First-principles data

According to DFT-PBE, CsCl-type TiAu has a density of states N(E) averaged over approximately EF ± 0.2 eV of 1.175 states/eV per atom, a mean Fermi speed of 2.725 10⁵ m/s, a degree of spin polarisation around EF of 25.06 % and a maximum local spin moment of 0.593 Bohr magnetons. Experimentally, TiAu (orthorhombic Pmma) has an ordered moment of 0.15 μB (for Ti, neutron diffraction). According to SevenNet-0 (machine-learned potential), wurtzite AlAs (space group P63mc) has an elastic stiffness constant C44 of 30.69 GPa. At the WC level, MgMn2O4 (space group Fddd) (remark: doubtful: it includes the strain energy of another functional's geometry) shows a heat of formation of -2.2 eV/atom. According to PBE+D3(BJ), ZnZrI6 (space group R3, no. 146) (remark: without LO-TO splitting) has a top zone-centre optical mode of 193 1/cm. According to DFT-PBEsol, TiHfSi4 (space group F222, no. 22) (with the lattice vectors of TiNbSi4) has a density of states N(E) averaged over approximately EF ± 0.2 eV of 0.325 states/eV per atom. According to HSE06@PBE, Li2SbNbO6 (space group R-3, no. 148) (uniaxial ε_[11-20] = +2%, ε⊥ = 0) has a computed direct band gap of 5.078 eV. According to DFT-PBE, La2GeSiO7 (space group Cm) has a density of 4.739 g/cc, a mean NN distance of 1.826 Å, a unit cell dimension a of 7.381 Å, a lattice constant b of 9.642 Å, a unit-cell parameter c of 4.928 Å and a β (conventional cell) of 101.4 °. At the DFT-PBEsol level, ThRu2Si2 (space group I4/mmm) shows a wavenumber of the lowest-lying optical phonon at the Brillouin zone centre (negative if imaginary) of 109.3 1/cm.